According to r2SCAN+rVV10, MgZnHfO4 [Imma] (remark: doubtful: it includes the strain energy of another functional's geometry) has a formation energy of -2.9 eV/atom. According to N12, Lu2ScCo3C6 [C2] has a density of states within about 0.4 eV of the Fermi level of 0.401 states/eV per atom and an energy of mixing from ScCoC2 and LuCoC2 in the Amm2 structure of 8.517 meV/atom. At the LDA level, CdAc2O4 [I4/mmm] (on the lattice of MgAc2O4) shows a density of states within about 0.2 eV of the Fermi level of 0.074 states/eV per atom. At the PBEsol level, alpha-PbBiVO5 (remark: doubtful) shows a lattice constant a of 5.746 Å. Experiment gives it a = 5.609, b = 7.111, c = 7.298 Å (298 K, X-ray and neutron diffraction, on the paper's own axes). At the PBEsol level, Sn3Ge2C [I-4m2] (+2% uniaxial strain along [001]) (remark: without LO-TO splitting) shows a highest zone-center phonon of 442 cm-1. At the r2SCAN level, In4NAs2Sb [I-42m] (at 0.5 GPa) shows a lattice constant a of 5.958 Å, a lattice constant c of 11.58 Å, a density of 6.018 g/cm³, a mean distance to the nearest neighbour of 2.387 Å and a mean distance from the In site to its first shell of neighbours of 2.200 Å. At the PBEsol level, La2PdGa [Amm2] (remark: doubtful) shows a transverse speed of sound in a polycrystal of 1.095 km/s and an elastic Debye temperature of 126.0 K. According to r2SCAN, BaCaZn2Pb2 [P-3m1] has a formation energy of -0.5 eV/atom.